compound & space group & system & method & remark & result & expt. \\
\hline
CdIn$_{2}$SiN$_{4}$ & I$\bar{4}$2m & under 15 GPa & HSE06 & - & lowest optical phonon at the zone centre (negative if imaginary) 124.6 cm⁻¹ & - \\
InAl$_{2}$B$_{2}$N$_{5}$ & Imm2 & - & HSE06 & without LO-TO splitting & highest zone-center phonon frequency 969 cm⁻¹ & - \\
TiNbCo$_{6}$ & P4/mmm & - & r2SCAN & doubtful & density of states within about 0.2 eV of the Fermi level 0.740 states/eV per atom; spin polarisation near the Fermi level -59.67 %; largest spin moment on one atom 1.606 μB & - \\
LiZnAs & F$\bar{4}$3m & cell parameters taken from LiZnP & PBEsol & - & bulk modulus 98 GPa & - \\
Mn2Fe4Al3In3 & I4/mmm & - & PBEsol & doubtful & net magnetic moment 1.0 μB per atom & - \\
AlB$_{6}$N$_{4}$P$_{3}$ & R3m & biaxial ε$_{∥}$ = +1.5%, (0001) plane & PBEsol & without LO-TO splitting & highest zone-center phonon frequency 1129 cm⁻¹ & - \\
C$_{2}$HgN$_{2}$Se$_{2}$ & P2$_{1}$/c & - & rVV10 & without LO-TO splitting & highest zone-center phonon frequency 2108 cm⁻¹ & - \\
TiIrAgCu & F$\bar{4}$3m & - & r²SCAN+SOC & - & calculated band gap 0.0 eV & - \\
MgHfAgZn & F$\bar{4}$3m & - & r2SCAN & - & volume 18 Å³ per atom & - \\
CsOsF$_{6}$ & R$\bar{3}$ & uniaxial strain ∥ [1$\bar{1}$00]: +3% & GAM & doubtful & largest spin moment on one atom 2.205 μB & - \\
LaAgIn2 & R3m & - & optB88-vdW & - & volume 26 Å³ per atom & - \\
CaZn$_{2}$TeO$_{6}$ & R3 & - & MACE-MPA-0+D3(BJ) (machine-learned potential) & - & bulk modulus 129 GPa & - \\
Pd$_{5}$Hf & Cmmm & - & HSE06 & - & formation energy -0.8 eV per atom & - \\
Cd3HgSn4S4 & Cm & - & MN15-L & doubtful: the cells may differ in a second way, such as a distortion that only some of them made, so their differences needn't come from the stated change & density of states within about 0.4 eV of the Fermi level 0.208 states/eV per atom & - \\
CsMgAuS2 & Cmme & - & PBEsol & without LO-TO splitting & highest zone-center phonon frequency 371 cm⁻¹ & - \\
Cu2HgSiSeTe3 & Cm & - & PBEsol & without LO-TO splitting & highest zone-center phonon frequency 365 cm⁻¹ & - \\
ReGe & P2$_{1}$3 & cell parameters taken from ReSi & PBEsol & - & density of states within about 0.2 eV of the Fermi level 0.644 states/eV per atom & - \\
HfSi & Cmcm & - & HISS & without LO-TO splitting & highest zone-center phonon frequency 425 cm⁻¹ & - \\
NaMoAl$_{2}$F$_{6}$ & Fm$\bar{3}$m & - & HSE06 & without LO-TO splitting & highest zone-center phonon frequency 545 cm⁻¹ & - \\
SrCa$_{2}$Se$_{3}$ & P$\bar{3}$m1 & - & MACE-MPA-0+D3(BJ) (machine-learned potential) & - & formation energy -2.1 eV per atom & - \\
La$_{3}$EuPo$_{4}$ & Pm$\bar{3}$m & - & r2SCAN & - & net magnetic moment 0.9 μB per atom & - \\
Zr5MoN6 & P-3m1 & - & r²SCAN+rVV10 & - & volume 12 Å³ per atom & - \\
Ga2AlBN4 & P-42m & - & HSE06 & - & calculated band gap 4.3 eV & - \\
Ni3Sn & P63/mmc & +2.4% uniaxial strain along [1-100] & MACE-MPA-0 (machine-learned potential) & - & volume 13 Å³ per atom & unstrained Ni3Sn (P63/mmc): volume 12.89 Å³/atom (diffraction) \\